* wurtzite cadmium(II) sulfide, (10-10) face, 7.3 Å thick layer: MACE-MPA-0 (machine-learned potential) surface formation energy 0.29 J/m2
* S1 Se1 Zr1 (space group No. 160), sheet, number of layers: 1: r2SCAN+rVV10 theoretical E_gap 1.17 eV; vs measured: bulk S1 Se1 Zr1 (alloy, P-3m1): band gap = 1.32 eV (optical absorption)
* NaBH₄ (sodium tetrahydroborate) (space group No. 137), (001) face, 11.6 Å thick layer: PBEsol electron affinity χ 0.96 eV
* NiCu (space group Pm-3m), (110) surface, 9.8 Å film: PBEsol nearest-neighbor distance averaged over all atoms 2.396 Å, film thickness t from the outermost nuclear positions 7.975 Å, closest atom–atom distance 2.371 Å
* S4 Se3 Sn4 Te1, sheet: PBEsol (remark: doubtful: the cell and its end members may not have kept one structure) mixing energy relative to isostructural SnSSe and SnSTe sheets 2.341 meV/atom
* Al2 In1 O6 Sc1 (space group No. 146): r²SCAN me* 0.45 m0
* As3 Hg1 Na1 Sb1 Sc3 (space group No. 160): PBE formation energy per atom -0.47 eV atom⁻¹
* Au1 Pd1 Sn8 (space group No. 21): PET-MAD-S 1.6 (machine-learned potential) formation energy per atom -0.06 eV atom⁻¹
* Au2 La1 (space group No. 191), (10-11) face, 8.1 Å thick layer: PET-OMAD-S (machine-learned potential) surface formation energy 0.72 J/m2
* In1 N4 Sc3 (space group No. 123), (110) face, 11.3 Å thick layer: PET-OMat-S (machine-learned potential) surface formation energy 0.99 J/m2
* Ga1 O3 Sc1 (space group No. 12): PBEsol (remark: doubtful) harmonic mean of the directional hole effective masses 1.367 m0
* Ga1 In1 N1 Sb1 (space group No. 160), neutral interstitial gallium, 28 atoms per supercell: PBE DOS within ~0.4 eV of EF 0.278 states/eV per atom
* C2 N1 Ta6 (space group No. 149), neutral interstitial nitrogen, 27 atoms per supercell: PBE DOS within ~0.4 eV of EF 0.375 states/eV per atom
* Al1 N3 Sc2 (space group No. 139), (001) face, 13.0 Å thick layer: LDA ionization potential 3.46 eV
* HfTe2, sheet: PBEsol work function 4.78 eV
* Ga3 Se1 Te2, antimony replacing tellurium (site 4 of 4) in a sheet, sublattice concentration 1/12: PBEsol a-axis length 3.944 Å, b lattice parameter 22.86 Å, height difference Δz between the highest and lowest atoms 5.532 Å, avg. dopant–NN distance (3 neighbors) 2.643 Å, relative change in area per atom -1.134 %
* Ge3 Y4 (space group No. 220): PBEsol DOS within ~0.4 eV of EF 0.425 states/eV per atom
* RuCoPtNi (space group P4mm), (110) surface, 7.4 Å film: SevenNet-0 (machine-learned potential) surface formation energy 2.10 J/m2
* La4N2S3 (space group Pnnm), (100) surface, 6.8 Å film: PBE nearest-neighbor distance averaged over all atoms 2.519 Å, closest atom–atom distance 2.282 Å
* Co2CrSi (space group Fm-3m): LDA a-axis length 5.525 Å
* Mo1 N2 Ti1 (space group No. 156), vanadium replacing molybdenum (site 2 of 2), sublattice concentration 1/8: PBEsol energy of substitution -1.07 eV
* Al1 Ga3 Mg2 O8 (space group No. 44), neutral vacant gallium site (4-fold site), 28 atoms per supercell: LDA average outward relaxation of the first-neighbor shell around the defect 0.155 Å, largest host-atom relaxation distance 0.159 Å
* tellurium-I, (0001) face, 6.0 Å thick layer: PBE surface formation energy 0.19 J/m2
* cubic palladium diselenide, (110) face, 8.8 Å thick layer: LDA work function 5.19 eV; vs measured: PdSe2 (puckered pentagonal layered, Pbca): work function = 4.88 eV (film, 20 layers, Kelvin probe force microscopy)